DFT results

Within SOGGA, Ba2YAsO6 (Fm-3m, #225) is found to have a shear modulus (Hill average) of 90.03 GPa, a Young's modulus (Hill average) of 226.0 GPa, an elastic constant C11 of 290.4 GPa, an elastic constant C12 of 85.66 GPa and an elastic constant C44 of 82.63 GPa.
MnRuAl (P4/nmm, #129) was studied in PET-OMat-S (machine-learned potential), where its shear modulus (Hill average) equals 110.1 GPa, its Young's modulus (Hill average) equals 280.1 GPa, its elastic constant C11 equals 331.8 GPa, its elastic constant C12 equals 132.5 GPa, its elastic constant C13 equals 172.2 GPa and its elastic constant C33 equals 238.3 GPa.
NaBaP (P-62m, #189) was studied in PET-OMAD-S (machine-learned potential), where its shear modulus (Hill average) equals 18.60 GPa, its Young's modulus (Hill average) equals 47.37 GPa, its elastic constant C11 equals 52.38 GPa, its elastic constant C12 equals 26.23 GPa, its elastic constant C13 equals 22.48 GPa and its elastic constant C33 equals 67.68 GPa.
Within PET-OMat-S (machine-learned potential), ordered Sc0.4Ga0.6N (Imm2, #44) is found to have a shear modulus (Hill average) of 64.43 GPa, a Young's modulus (Hill average) of 168.8 GPa, a Poisson's ratio (Hill average) of 0.310, a longitudinal speed of sound in a polycrystal of 7.019 km/s, a transverse speed of sound in a polycrystal of 3.682 km/s and an elastic Debye temperature of 522.8 K.
cotunnite-type CaH2 (Pnma, #62) was studied in r2SCAN meta-GGA, where its shear modulus (Hill average) equals 35.33 GPa, its Young's modulus (Hill average) equals 85.48 GPa, its Poisson's ratio (Hill average) equals 0.210, its longitudinal speed of sound in a polycrystal equals 6.992 km/s and its transverse speed of sound in a polycrystal equals 4.237 km/s.
AgAuZnGeTe4 (I-4, #82) was studied in DFT (PBEsol), where its shear modulus (Hill average) equals 18.46 GPa, its Young's modulus (Hill average) equals 49.51 GPa, its elastic constant C11 equals 68.34 GPa, its elastic constant C12 equals 44.52 GPa, its elastic constant C13 equals 44.32 GPa and its elastic constant C33 equals 64.20 GPa.
Hg3CdS2Se2 (Cmm2, #35) was studied in PET-OMAD-S (machine-learned potential), where its shear modulus (Hill average) equals 13.83 GPa, its Young's modulus (Hill average) equals 38.21 GPa, its Poisson's ratio (Hill average) equals 0.382, its longitudinal speed of sound in a polycrystal equals 3.163 km/s, its transverse speed of sound in a polycrystal equals 1.382 km/s and its elastic Debye temperature equals 155.2 K.
In3AlSb2As2 (C2, #5) was studied in SevenNet-0 (machine-learned potential), where its shear modulus (Hill average) equals 15.44 GPa, its Young's modulus (Hill average) equals 41.58 GPa, its Poisson's ratio (Hill average) equals 0.346, its Vickers hardness (empirical estimate) equals 2.332 GPa, its longitudinal speed of sound in a polycrystal equals 3.592 km/s and its transverse speed of sound in a polycrystal equals 1.741 km/s.
Within DFT (PBEsol), Y6AlGaC2 (Fm-3m, #225) is found to have a shear modulus (Hill average) of 66.37 GPa, a Young's modulus (Hill average) of 157.4 GPa, an elastic constant C11 of 183.2 GPa, an elastic constant C12 of 33.55 GPa, an elastic constant C44 of 61.26 GPa and a highest zone-centre vibration of the computed cell of 504.8 cm⁻¹.
HgAu5Cu2 (I4/mmm) was studied in MACE-MPA-0 (machine-learned potential), where its shear modulus (Hill average) equals 22.87 GPa, its Young's modulus (Hill average) equals 64.47 GPa, its highest zone-centre vibration of the computed cell equals 162.3 cm⁻¹, its Poisson's ratio (Hill average) equals 0.410, its longitudinal speed of sound in a polycrystal equals 3.067 km/s and its transverse speed of sound in a polycrystal equals 1.200 km/s.
H5NCl2 (Imm2) was studied in PET-OMat-S+D3(BJ) (machine-learned potential), where its shear modulus (Hill average) equals 4.45 GPa, its Young's modulus (Hill average) equals 12.19 GPa and its Poisson's ratio (Hill average) equals 0.368.
CuHg2AlTe4 (I-42m) was studied in DFT (PBEsol), where its shear modulus (Hill average) equals 18.34 GPa, its Young's modulus (Hill average) equals 48.90 GPa, its elastic constant C11 equals 63.85 GPa, its elastic constant C12 equals 41.03 GPa, its elastic constant C13 equals 41.48 GPa and its elastic constant C33 equals 63.76 GPa.
Within MACE-MPA-0 (machine-learned potential), Ti2SnN (P63/mmc, #194) is found to have a shear modulus (Hill average) of 87.24 GPa, a Young's modulus (Hill average) of 214.8 GPa, an elastic constant C11 of 242.2 GPa, an elastic constant C12 of 70.45 GPa, an elastic constant C13 of 78.12 GPa and an elastic constant C33 of 264.1 GPa.
Within DFT (PBEsol), In2AlNP2 (I-4m2) is found to have a shear modulus (Hill average) of 40.10 GPa, a Young's modulus (Hill average) of 104.8 GPa, an elastic constant C11 of 157.1 GPa, an elastic constant C12 of 43.37 GPa, an elastic constant C13 of 72.37 GPa and an elastic constant C33 of 121.2 GPa.
Within DFT (PBEsol), Mn2CdHgS3Se (Pm, #6) (remark: not the ground state) is found to have a shear modulus (Hill average) of 15.14 GPa, a Young's modulus (Hill average) of 41.95 GPa, a largest spin moment on one atom of 4.211 μB, a Poisson's ratio (Hill average) of 0.385, a longitudinal speed of sound in a polycrystal of 3.932 km/s and a transverse speed of sound in a polycrystal of 1.698 km/s.
Within Stillinger-Weber (force field), Hg3Cd5S5Se3 (P3m1, #156) is found to have a shear modulus (Hill average) of 30.84 GPa, a Young's modulus (Hill average) of 78.75 GPa, an elastic constant C11 of 102.2 GPa, an elastic constant C12 of 38.43 GPa, an elastic constant C13 of 35.16 GPa and an elastic constant C33 of 107.4 GPa.
Within EAM (force field), Zr3Pt (Pm-3n, #223) is found to have a shear modulus (Hill average) of 17.63 GPa, a Young's modulus (Hill average) of 50.27 GPa, an elastic constant C11 of 204.4 GPa, an elastic constant C12 of 67.98 GPa, an elastic constant C44 of 3.60 GPa and a Poisson's ratio (Hill average) of 0.426.
BaP (C2/m, #12) was studied in PET-OMAD-S (machine-learned potential), where its shear modulus (Hill average) equals 18.71 GPa, its Young's modulus (Hill average) equals 47.93 GPa, its Poisson's ratio (Hill average) equals 0.281, its longitudinal speed of sound in a polycrystal equals 3.611 km/s, its transverse speed of sound in a polycrystal equals 1.993 km/s and its elastic Debye temperature equals 213.6 K.
Within B3LYP, Na3Cu2AuC6 (C2/m, #12) is found to have a shear modulus (Hill average) of 20.59 GPa, a Young's modulus (Hill average) of 52.81 GPa, a highest zone-centre vibration of the computed cell of 2044 cm⁻¹, a Poisson's ratio (Hill average) of 0.282, a longitudinal speed of sound in a polycrystal of 4.433 km/s and a transverse speed of sound in a polycrystal of 2.441 km/s.
Within DFT (PBEsol), MgSbSe2Br (C2/m, #12) is found to have a shear modulus (Hill average) of 20.25 GPa, a Young's modulus (Hill average) of 50.26 GPa, a Poisson's ratio (Hill average) of 0.241, a longitudinal speed of sound in a polycrystal of 3.438 km/s and a transverse speed of sound in a polycrystal of 2.008 km/s.
Tl2NaRhF6 (Fm-3m) was studied in DFT (PBEsol), where its shear modulus (Hill average) equals 20.57 GPa, its Young's modulus (Hill average) equals 54.34 GPa, its elastic constant C11 equals 92.41 GPa, its elastic constant C12 equals 29.55 GPa and its elastic constant C44 equals 15.39 GPa.
In2Al5As4Sb3 (R3m, #160) was studied in DFT (PBEsol), where its shear modulus (Hill average) equals 28.82 GPa, its Young's modulus (Hill average) equals 74.06 GPa, its elastic constant C11 equals 99.58 GPa, its elastic constant C12 equals 38.36 GPa, its elastic constant C13 equals 32.00 GPa and its elastic constant C33 equals 112.9 GPa.
Within DFT (PBEsol), La2Zr2O7 (C2/m, #12) is found to have a shear modulus (Hill average) of 22.62 GPa, a Young's modulus (Hill average) of 63.06 GPa, a Poisson's ratio (Hill average) of 0.394, a longitudinal speed of sound in a polycrystal of 5.173 km/s and a transverse speed of sound in a polycrystal of 2.164 km/s. As measured, La2Zr2O7 (Fd-3m) has a Young's modulus of 236.2 GPa (polycrystal, 95.5% dense, pulse-echo), a longitudinal speed of sound of 6.371 km/s (polycrystal, 98.75% dense, ultrasonic reflection) and a transverse speed of sound of 3.72 km/s (polycrystal, 98.75% dense, ultrasonic reflection). As measured, La2Zr2O7 (pyrochlore, Fd-3m) has a shear modulus of 94.2 GPa (ceramic, 298 K, fully dense value, ultrasonic pulse-echo) and a Poisson's ratio of 0.268 (298 K, ultrasonic pulse-echo).
PbMgC2O6 (R-3, #148) was studied in PET-OMat-S (machine-learned potential), where its shear modulus (Hill average) equals 33.44 GPa, its Young's modulus (Hill average) equals 88.14 GPa, its elastic constant C11 equals 170.7 GPa, its elastic constant C12 equals 65.79 GPa, its elastic constant C13 equals 54.48 GPa and its elastic constant C33 equals 85.19 GPa.
CaAg2Se2 (P-3m1) was studied in MACE-MPA-0 (machine-learned potential), where its shear modulus (Hill average) equals 20.23 GPa, its Young's modulus (Hill average) equals 53.42 GPa, its elastic constant C11 equals 76.98 GPa, its elastic constant C12 equals 40.05 GPa, its elastic constant C13 equals 32.62 GPa and its elastic constant C33 equals 81.54 GPa.
Within PET-OMAD-S (machine-learned potential), SrPt4Ag (F-43m, #216) is found to have a shear modulus (Hill average) of 65.66 GPa, a Young's modulus (Hill average) of 172.2 GPa, an elastic constant C11 of 224.1 GPa, an elastic constant C12 of 116.1 GPa, an elastic constant C44 of 74.84 GPa and a highest zone-centre vibration of the computed cell of 233.5 cm⁻¹.
Within PET-OMAD-S (machine-learned potential), Li5Cu3 (P4/mmm, #123) is found to have a shear modulus (Hill average) of 13.78 GPa, a Young's modulus (Hill average) of 36.55 GPa, an elastic constant C11 of 66.35 GPa, an elastic constant C12 of 10.95 GPa, an elastic constant C13 of 28.17 GPa and an elastic constant C33 of 48.95 GPa.
ScTiP (P4/nmm, #129) was studied in MACE-MPA-0 (machine-learned potential), where its shear modulus (Hill average) equals 73.17 GPa, its Young's modulus (Hill average) equals 182.7 GPa, its elastic constant C11 equals 186.1 GPa, its elastic constant C12 equals 93.81 GPa, its elastic constant C13 equals 70.76 GPa and its elastic constant C33 equals 248.9 GPa.
Within PET-OMAD-S (machine-learned potential), SrCaAuP (F-43m, #216) is found to have a shear modulus (Hill average) of 27.31 GPa, a Young's modulus (Hill average) of 70.03 GPa, an elastic constant C11 of 115.1 GPa, an elastic constant C12 of 22.74 GPa, an elastic constant C44 of 18.94 GPa and a Poisson's ratio (Hill average) of 0.282.
Within MACE-MPA-0 (machine-learned potential), Ti3Mo2Zn (Cmmm, #65) is found to have a shear modulus (Hill average) of 54.31 GPa, a Young's modulus (Hill average) of 142.8 GPa, a Poisson's ratio (Hill average) of 0.314, a longitudinal speed of sound in a polycrystal of 5.336 km/s, a transverse speed of sound in a polycrystal of 2.778 km/s and an elastic Debye temperature of 369.1 K.
Within PET-OMAD-S (machine-learned potential), YPd5Ga (P4/mmm, #123) is found to have a shear modulus (Hill average) of 49.06 GPa, a Young's modulus (Hill average) of 131.6 GPa, an elastic constant C11 of 192.8 GPa, an elastic constant C12 of 110.9 GPa, an elastic constant C13 of 111.5 GPa and an elastic constant C33 of 190.4 GPa.
K2Pd2PtTe4 (C2/m, #12) was studied in DFT (PBEsol), where its shear modulus (Hill average) equals 5.33 GPa, its Young's modulus (Hill average) equals 14.55 GPa, its highest zone-centre vibration of the computed cell equals 218.9 cm⁻¹, its Poisson's ratio (Hill average) equals 0.365, its longitudinal speed of sound in a polycrystal equals 2.001 km/s and its transverse speed of sound in a polycrystal equals 0.923 km/s.